Rb2LiNiCl6 [P-3m1] by r²SCAN+U+rVV10 (remark: without LO-TO splitting) -> maximum zone-center phonon frequency (no LO-TO splitting) 352 cm^-1
AlTa2O6 [P42/mnm] by DFT (r2SCAN) (remark: without LO-TO splitting) -> maximum zone-center phonon frequency (no LO-TO splitting) 834 cm^-1
AlSiO3 [P-31m] by DFT (r2SCAN) (remark: without LO-TO splitting) -> maximum zone-center phonon frequency (no LO-TO splitting) 936 cm^-1
spinel Ag2MoO4 by DFT (r2SCAN) (remark: without LO-TO splitting) -> maximum zone-center phonon frequency (no LO-TO splitting) 866 cm^-1; vs experiment: highest zone-centre phonon 873 cm⁻¹ (powder, micro-Raman)
CaCO3-IIIb by DFT (r2SCAN) (remark: without LO-TO splitting) -> maximum zone-center phonon frequency (no LO-TO splitting) 1538 cm^-1; vs experiment: CaCO3 (Pnma): highest zone-centre phonon 1575 cm⁻¹ (298 K, Raman spectroscopy)
KBa4Sb3O [I4/mcm] by r²SCAN+rVV10 (remark: without LO-TO splitting) -> maximum zone-center phonon frequency (no LO-TO splitting) 295 cm^-1
WCo3 [Pmmn] by DFT (r2SCAN) (remark: without LO-TO splitting) -> maximum zone-center phonon frequency (no LO-TO splitting) 280 cm^-1
LiSn(NH2)3 [P21/c] by r²SCAN+rVV10 (remark: without LO-TO splitting) -> maximum zone-center phonon frequency (no LO-TO splitting) 3559 cm^-1
NiAs-type ScTe [P63/mmc] by r²SCAN+rVV10 (remark: without LO-TO splitting) -> maximum zone-center phonon frequency (no LO-TO splitting) 219 cm^-1
PbAlIO6 [P312] by DFT (r2SCAN) (remark: without LO-TO splitting) -> maximum zone-center phonon frequency (no LO-TO splitting) 710 cm^-1
NbP2O7 [Pca21] by DFT (r2SCAN) (remark: has imaginary modes; without LO-TO splitting) -> maximum zone-center phonon frequency (no LO-TO splitting) 1241 cm^-1
cubic ZnZrF6 by DFT (r2SCAN) (remark: has imaginary modes; without LO-TO splitting) -> maximum zone-center phonon frequency (no LO-TO splitting) 663 cm^-1
MgInGaS4 [I-4] by DFT (r2SCAN) (remark: without LO-TO splitting) -> maximum zone-center phonon frequency (no LO-TO splitting) 354 cm^-1
VOF3 [P21/c] by r²SCAN+rVV10 (remark: without LO-TO splitting) -> maximum zone-center phonon frequency (no LO-TO splitting) 989 cm^-1
LuScO3 [Pnma] by DFT (r2SCAN) (remark: without LO-TO splitting) -> maximum zone-center phonon frequency (no LO-TO splitting) 676 cm^-1
Bi2Ge3S6 [R3m] by r²SCAN+rVV10 (remark: without LO-TO splitting) -> maximum zone-center phonon frequency (no LO-TO splitting) 305 cm^-1
K2Na4Co2O5 [P42/mnm] by r²SCAN+U (remark: has imaginary modes; without LO-TO splitting) -> maximum zone-center phonon frequency (no LO-TO splitting) 698 cm^-1
MgMoO4 [C2/c] by r²SCAN+rVV10 (remark: without LO-TO splitting) -> maximum zone-center phonon frequency (no LO-TO splitting) 937 cm^-1
CaGa2SiO6 [C2/c] by DFT (r2SCAN) (remark: has imaginary modes; without LO-TO splitting) -> maximum zone-center phonon frequency (no LO-TO splitting) 1053 cm^-1
RbSH [P21/m] by r²SCAN+rVV10 (remark: without LO-TO splitting) -> maximum zone-center phonon frequency (no LO-TO splitting) 2647 cm^-1
MgSnF6 [R-3] by DFT (r2SCAN) (remark: without LO-TO splitting) -> maximum zone-center phonon frequency (no LO-TO splitting) 627 cm^-1
HfTe5 [Cmcm] by r²SCAN+rVV10 (remark: without LO-TO splitting) -> maximum zone-center phonon frequency (no LO-TO splitting) 210 cm^-1
Si(PO4)(OH) [C2/c] by DFT (r2SCAN) (remark: without LO-TO splitting) -> maximum zone-center phonon frequency (no LO-TO splitting) 3630 cm^-1
Nd2US5 [Pnma] by r²SCAN+U (remark: without LO-TO splitting) -> maximum zone-center phonon frequency (no LO-TO splitting) 335 cm^-1